First-principles data

ordered MgSe0.8Te0.2 in I-4m2, No. 119 by PBEsol0 → calculated smallest direct gap 3.493 eV
Cs2Pb2Cl3Br3 in P4mm, No. 99, at 0.5 GPa by HSE06@PBE → calculated smallest direct gap 2.634 eV [lab value: CsPbBr1.5Cl1.5 (alloy, Pnma) at ambient pressure: band gap 2.6 eV (diffuse reflectance)]
Sc3GaO6 in R3, No. 146 by PBEsol → calculated smallest direct gap 4.441 eV
ordered TlCl0.5I0.5, sheet, +6% biaxial strain in its plane by LDA → calculated smallest direct gap 2.103 eV
GaAlN2 in P3m1, -1.5% biaxial strain in the (0001) plane by WC → calculated smallest direct gap 2.892 eV
AlBNP in P3m1, -1% biaxial strain in the (0001) plane by HSE06@PBE → calculated smallest direct gap 2.154 eV
GaB2N2P in P3m1, No. 156, at 10 GPa by HSE06@PBE → calculated smallest direct gap 2.468 eV
ordered CdS0.5Se0.5 in P3m1, No. 156 by HSE06@PBE → calculated smallest direct gap 1.633 eV
ordered Ge0.5Si0.5O2 in P21, No. 4, +1.6% biaxial strain in the (001) plane, other dimensions held by PBEsol → calculated smallest direct gap 4.112 eV
SiGe5N8 in Pm, -0.8% biaxial strain in the (001) plane by PBE+D3 → calculated smallest direct gap 2.649 eV
HfGeSi4N8 in Pm, No. 6, +2.25% uniaxial strain along [010], other dimensions held by HSE06@PBE → calculated smallest direct gap 4.251 eV
stannite-type CuZn2InSe4, at 1 GPa by HSE06 → calculated smallest direct gap 1.350 eV
Zr3GeO8 in Pmmm, No. 47, +1% uniaxial strain along [010] by HSE06@PBE → calculated smallest direct gap 3.072 eV
GaAl2BN4 in Pm by HSE06@PBE → calculated smallest direct gap 5.062 eV
ScCu3In2O6 in C2/m, No. 12, -0.75% uniaxial strain along [100] by PBE → calculated smallest direct gap 1.278 eV
ordered Sc0.5Al0.5N in P3m1, No. 156 by LAK → calculated smallest direct gap 3.367 eV